Computed values

Q: What does DFT-r2SCAN give for tetragonal Cs2PbSnBrCl5 in I4mm?
A: The electron band mass is 0.27 mₑ.

Task: estimate the PBE+D3(BJ) result for H_i^{0} in beta-H2CdO2 ((0001) biaxial strain ε = +1% (indexed on the ordered crystal's axes), 45 atoms per cell).
Answer: calculated widest gap in the density of states around EF 1.525 eV and calculated HOMO-LUMO gap 0.000 eV
Experimentally, H2CdO2 (P-3m1) has a band gap of 4.45 eV (nanostructure, 40 nm, optical absorption).